DFT results

Compound, Space group, Functional, Remark, Formation energy [eV/atom], measured
LiAlS2, P-4m2, WC, -, -1.3, -
BaRuRhP2, I-4m2, MS-PBEl, -, -1.0, -
Sb2S2Se, R-3m, rVV10, -, -0.3, -
LaGaZn, C2/m, LDA, -, -0.6, -
HgMg4Se4Te, Imm2, r²SCAN, -, -1.1, -
NbMnFeSn, F-43m, RPA@r2SCAN, -, -0.1, -
NiZn2Si, I4/mmm, HSE, -, 0.0, -
Mg2Sn4Se5Te, P3m1, MACE-MPA-0 (machine-learned potential), -, -0.6, -
HfNi, P4/nmm, SOGGA, -, -0.3, "HfNi (Cmcm): formation enthalpy = -96.6 kJ/mol (298 K, direct synthesis calorimetry)"
Ni4Sn5Ge3, P-43m, r²SCAN, -, -0.1, -
LaIrGe, P4/nmm, PET-OMat-S (machine-learned potential), -, -0.8, -
Ca2IrCdC, P4/mmm, SOGGA, -, -0.2, -
ZnGaAlS4, I-4, GGA-PBEsol, -, -0.9, -
Hg4Se3Te, Pmm2, r²SCAN, -, -0.2, -
Mg2VO3, Immm, r²SCAN, -, -2.7, -
ScBiS3, P21/m, WC, -, -1.2, -
BaSrCa2Sn2, Pmn21, LDA, -, -0.8, -
YHfAs, P4/nmm, r2SCAN-L, -, -1.0, -
Cd2HgSe2Te, Cm, r²SCAN, -, -0.5, -
TiNbGa6, P4/mmm, vdW-DF3-opt1, -, -0.4, -
HfOs4Pt, F-43m, SevenNet-l3i5 (machine-learned potential), -, -0.1, -
VMo2N3, R32, revTPSS, -, -0.7, -
Sr2La2Ag2SeS5, Cm, GGA-PBEsol, -, -1.6, -
α-quartz SiO2, P3221, GGA-PBEsol, -, -2.9, "formation enthalpy = -910.86 kJ/mol (trigonal, 298 K)"
Mg3ZnSn2O8, R-3m, r²SCAN, -, -2.3, -
RuIr, P3m1, GGA-PBEsol, -, 0.0, -
Hg3ZnS2Se2, Cmm2, GGA-PBEsol, -, -0.3, -
SnGe3, R3m, rMS-RPBEl, doubtful: it includes the strain energy of another functional's geometry, 0.1, -
NiAl2, Cmcm, HSE, -, -0.4, -
Sc2SiGe, Amm2, PET-OMAD-S (machine-learned potential), -, -0.9, -
ScGe2SbSe5, P3m1, HSE, doubtful: it includes the strain energy of another functional's geometry, -0.6, -
Rb5BrI4, I4/mmm, mBEEF, doubtful: it includes the strain energy of another functional's geometry, -1.9, -